Calculated properties

crystal  space group  case  functional  remark  result  measured
aluminium tantalate (AlTaO4)  C2/m, no. 12  -  PBEsol  -  lattice constant a 12.19 Å; lattice constant b 3.792 Å; lattice constant c 6.467 Å; density 6.347 g/cm³; mean distance to the nearest neighbour 1.871 Å; β of the conventional cell 107.7 °  a = 12.135, b = 3.776, c = 6.449 Å (database entry for the structure in Z. Anorg. Allg. Chem. 596, on the paper's own axes); AlTaO4 (alumotantite, Pbcn): density = 7.47 g/cm³
MoRu3 intermetallic  P63/mmc, no. 194  -  PBEsol  -  volume 13.8 Å³ per atom  -
TaNSe(0 0 1)  P21/c, no. 14  5.6 Å slab  r²SCAN+rVV10  -  electron affinity 5.34 eV  -
Cs2InAlBrCl5  I4mm, no. 107  -  SevenNet-0+D3(BJ) (machine-learned potential)  -  volume 31.5 Å³ per atom  -
CdZn5Te2SSe3  Cm, no. 8  -  PET-OMAD-S (machine-learned potential)  -  volume 24.5 Å³ per atom  -
BPSO3  P1  -  MACE-MPA-0 (machine-learned potential)  -  volume 13.3 Å³ per atom  -
BiSbTe3  -  neutral Bi(Sb) in a sheet, 20-atom simulation cell  PBE+D3(BJ)  doubtful  computed widest gap near the Fermi level 0.876 eV  -
CaMnBi2 intermetallic  P4/nmm, no. 129  (1 0 0) face, 6.8 Å slab  PBEsol  not the ground state  mean distance to the nearest neighbour 2.910 Å; distance between the film's outermost nuclei 4.747 Å; shortest distance between two atoms 2.556 Å  -
rock-salt yttrium monosulphide  -  -  LDA  -  density of states within about 0.4 eV of the Fermi level 0.404 states/eV per atom  -
In2Ga2PAs2Sb  Pm, no. 6  -  LDA  -  computed band gap 0.00 eV  -
MoSi3C4  P3m1, no. 156  neutral Vac(Si) (site 1 of 3), pure-element reservoirs, 32-atom supercell  r2SCAN  doubtful: it includes the strain energy of another functional's geometry  formation energy 5.08 eV  -
Ga3Al2As4Sb(0 1 0)  Imm2, no. 44  6.2 Å slab  PBE  doubtful  work function 4.78 eV  -
indium gallium arsenide InGa4As5  Imm2, no. 44  (1 0 0) face, 4.1 Å slab  SevenNet-l3i5 (machine-learned potential)  -  surface energy 0.43 J/m²  -
TaNb3P2N2  Pm, no. 6  -  r2SCAN  doubtful: the cell and its end members may not have kept one structure  energy of mixing from TaNb3N4 and TaNb3P4 in the Pmm2 structure 161.9 meV/atom  -
magnesium cadmium zinc oxide MgCdZnO3  P3m1, no. 156  -  PBE  -  volume 13.8 Å³ per atom  -
titanium monosilicide (TiSi)  Cmmm, no. 65  Ta(Ti), substituted fraction x = 1/16  r2SCAN  -  lattice constant a 3.618 Å; lattice constant b 4.224 Å; lattice constant c 3.798 Å; mean distance from the doped site to its 12 nearest neighbours 2.770 Å; change in volume per atom 0.589 %  -